Calculated properties

With WC, we obtain for InAlO3 in C2/m (+3% uniaxial strain along [001]) a conduction-band effective mass of 0.28 m₀.
With LDA, we obtain for CuFeI4 in #8 ((001) plane strained biaxially by -4.5%) a theoretical band gap Eg of 0.00 eV.
In experiments on SiC (F-43m), the volume is 10.35 Å³/atom (diffraction). With LDA, we obtain for 3C-silicon carbide in #216 a V/N of 10.2 A^3/atom.
Experimentally, unstrained PbS (Fm-3m) has a volume of 25.91 Å³/atom (150 K, diffraction). With GGA-PBE, we obtain for galena (lead sulfide) in #225 ((001) plane strained biaxially by -0.75%) a V/N of 26.7 A^3/atom.
Calculations on InAl2Sb2As in P3m1 with MS2 yield a V/N of 28.8 A^3/atom.
Calculations on a 2D sheet of SnSb2Te4 with GGA-PBE yield an ionisation energy of 4.94 eV.
Calculations on ZnSiPAs in #160 with PBEsol+D3(BJ) yield a theoretical band gap Eg of 0.00 eV.
With SevenNet-0+D3(BJ) (machine-learned potential), we obtain for Sb2OSe2 in P4/nmm (-3% uniaxial strain along [100], other dimensions held) a strain energy Es of 7.024 meV atom⁻¹ and a uniaxial stress (+ tensile, − compressive) of -3.438 GPa.